| compound | space group | case | experimental value | functional | remark | result |
|---|---|---|---|---|---|---|
| O-form diphosphorus pentoxide | - | - | - | HSE06 | - | calculated minimum direct energy gap 7.430 eV |
| beryllia | #176 | P = 1.5 GPa | - | r²SCAN | - | relative volume variation -0.827 % |
| YScSi | #129 | - | - | HSE06 | - | DOS within ~0.2 eV of EF 0.482 states/eV per atom; Voigt–Reuss–Hill shear modulus 61.32 GPa; modulus of elasticity (Hill average) 147.1 GPa; C11 140.5 GPa; C12 57.36 GPa; C13 36.91 GPa |
| CdZnTe2 | #25 | -1% isotropic strain within the (001) plane | - | PBEsol | without LO-TO splitting | ω_max(Γ) 192 cm-1 |
| Rh2AgZn3 | #123 | - | - | PBEsol | - | DOS within ~0.2 eV of EF 0.246 states/eV per atom; Voigt–Reuss–Hill shear modulus 65.24 GPa; modulus of elasticity (Hill average) 172.5 GPa; C11 206.7 GPa; C12 147.5 GPa; C13 130.4 GPa |
| Sn5MgS4Te2 | P3m1 | on the lattice of Cd5MgS4Te2 | - | MACE-MPA-0 (machine-learned potential) | without LO-TO splitting | ω_max(Γ) 302 cm-1 |
| ZnCd4S2Te3 | #160 | - | - | PBEsol | - | bulk modulus B 49 GPa |
| NaInS2 | #164 | - | - | PBEsol | - | E_f -0.91 eV/atom |
| MgLa2SiO6 | #148 | constrained to the MgY2SiO6 lattice | - | r²SCAN | - | calculated minimum direct energy gap 4.410 eV |
| Ca2PdZn3 | #166 | - | - | HSE06 | - | E_f -0.44 eV/atom |
| Si3C2Ge | #119 | - | - | PET-MAD-S 1.6 (machine-learned potential) | - | lowest optical-branch frequency at the BZ center (negative for an imaginary mode) 162.3 cm-1 |
| Al3GaP2Sb2 | C2 | - | - | HSE06 | - | E_f -0.44 eV/atom |
| Ba2CaSbBr2Cl | #123 | - | - | HSE06 | - | calculated electronic band gap 1.70 eV |
| Mg4SSe2Te | #115 | uniaxial [110] strain of -1.6% | - | EV93 | - | average high-frequency dielectric constant 4.382; n∞ (orientational average) 2.093 |
| TaPt6Sn | #123 | - | - | HISS | - | lowest optical-branch frequency at the BZ center (negative for an imaginary mode) 67.71 cm-1 |
| Al4SbAs3 | #221 | - | - | LDA | - | E_f -0.15 eV/atom |
| PtMn | P4/mmm | +0.75% biaxial strain in the (110) plane | unstrained PtMn (P4/mmm): ordered moment = 4.3 μB (for Mn, neutron diffraction) | WC | - | DOS within ~0.4 eV of EF 0.497 states/eV per atom; largest on-site spin moment 3.644 Bohr magnetons |
| Zr3PtS4Se2Te2 | #1 | - | - | BEEF-vdW | - | orientationally averaged effective hole mass (harmonic average) 0.533 m₀ |
| InAlPAs | R3m | +2% biaxial strain in the (0001) plane | - | PBEsol on HSE06 bands + spin-orbit coupling | - | μn (directional avg., T = 300 K) 2605 cm² V⁻¹ s⁻¹; average in-plane electron mobility at room temperature (strain plane) 2798 cm² V⁻¹ s⁻¹; μn (300 K, normal to strain plane) 2219 cm² V⁻¹ s⁻¹; isotropically averaged hole mobility (T = 300 K) 137.6 cm² V⁻¹ s⁻¹; 300 K average hole mobility in the plane of the applied strain 67.84 cm² V⁻¹ s⁻¹ |
| GaAlNP | P3m1 | +1.5% uniaxial strain along [0001] | - | r²SCAN | - | cell volume per atom 15.6 Å³/atom |
| IrRhZnAl | #216 | (110) plane strained biaxially by -2.4%, remaining dimensions unchanged | - | LDA (VWN) | - | DOS within ~0.2 eV of EF 0.240 states/eV per atom; mean Fermi speed 9.329 10⁵ m/s |
| IO2F | Cc | +3% biaxial strain in the (010) plane, other dimensions held | - | PBEsol+D3(BJ) | doubtful: this method may have relaxed the cell to another structure than the given one | calculated minimum direct energy gap 1.879 eV |
| PbCd3TeSSe2 | #8 | - | - | r²SCAN | - | cell volume per atom 30.6 Å³/atom |
| HfPb2GeO8 | #71 | - | - | r²SCAN | - | calculated minimum direct energy gap 0.829 eV |
| tin(IV) selenide | #166 | - | SnSe2 (P-3m1): band gap = 1.2 eV (300 K, optical absorption) | optB88-vdW | doubtful: so small a gap may close between the k-points | calculated electronic band gap 0.04 eV |
| HfIrCu | #63 | -0.75% isotropic strain within the (010) plane | - | PBEsol | - | DOS within ~0.2 eV of EF 0.543 states/eV per atom; E_strained − E_unstrained 1.608 meV/atom; mean in-plane stress σ∥ (positive = tensile) -2.281 GPa |
| VRuBi | #216 | - | - | r²SCAN | - | average electron effective mass 0.57 m₀ |
| Y2W2O9 | #2 | - | - | HISS | - | calculated minimum direct energy gap 5.129 eV |
| WPt4Pd | Pmmm | - | - | LDA | - | DOS within ~0.4 eV of EF 0.906 states/eV per atom |
| Cd6Se3TeS2 | #157 | - | - | PET-MAD-S 1.6 (machine-learned potential) | - | vt (polycrystal) 1.640 km s⁻¹; elastic-constant Debye temperature TD 180.0 K |
| CaLa3Fe4C4 | #107 | - | - | BEEF-vdW | - | calculated electronic band gap 0.00 eV |
| Hf6W3Pd2Au | Cmmm | - | - | PBEsol | - | E_f -0.33 eV/atom |